According to GGA-PBEsol, the (001) surface of rock-salt AgCl (space group Fm-3m) (16.3 Å film) has an average distance from each atom to its closest neighbor of 2.700 Å, a film thickness (nucleus to nucleus) of 13.78 Å and a shortest interatomic distance d_min of 2.667 Å. According to PBE+D3(BJ), a 2D form of 3R-GaSe (1 monolayer) has an EA of 3.80 eV. In the lab, GaSe (phase not stated) shows an electron affinity of 3.35 eV. At the r²SCAN level, Ruddlesden–Popper LiLaTiO4 (100) (slab thickness = 5.6 Å) shows an E_surf of 1.12 J m⁻². At the GGA-PBE level, a substitutional germanium dopant (Ge_Sb) in monoclinic Sb (space group C2/m) (+0.75% equibiaxial strain parallel to (11-20), Ge doping level 6.25%) (remark: doubtful) shows an electronic density of states near the Fermi level (within about 0.4 eV) of 0.255 states/eV per atom. At the PET-MAD-S 1.6+D3(BJ) (machine-learned potential) level, a 2D form of rhombohedral HfZrTiS6 (space group R3) (2 ML) shows a cleavage energy of 0.40 J m⁻². At the HSE06 level, hexagonal ordered W0.5Mo0.5SSe (space group P-6m2) (at a (0001) biaxial strain of -1.5%, indices referred to the ordered structure's axes) shows a theoretical largest energy gap near the Fermi level of 1.448 eV and a theoretical energy gap between occupied and unoccupied states of 1.448 eV. When W0.5Mo0.5SSe (alloy, P63/mmc) is measured, the optical gap is 1.74 eV (nanostructure, UV-Vis absorbance). At the HSE06 level, monoclinic MgWO4 shows a theoretical Eg (direct) of 4.818 eV. Experimentally, it has an optical gap of 4.17 eV (at an unstated temperature, by ultraviolet–visible spectroscopy, on a sample made by solid-state reaction). At the B3LYP level, neutral antisite carbon on the silicon sublattice (C_Si) in hexagonal TiSiC2 (space group P6_3mc) (32 atoms/cell) shows a theoretical largest energy gap near the Fermi level of 2.138 eV and a theoretical energy gap between occupied and unoccupied states of 2.138 eV.